Calculated properties

compound  space group  case  method  calculated smallest direct gap [eV]  experimental value
InAlPSb(11-20) surface  R3m, #160  t_film = 4.3 Å  HSE06@PBE  2.441  -
TiO2  Pnma  (010) surface, 9.4 Å film  DFT-HSE06  4.628  bulk TiO2 (anatase, I41/amd): smallest direct gap 3.98 eV (experiment quoted from earlier work)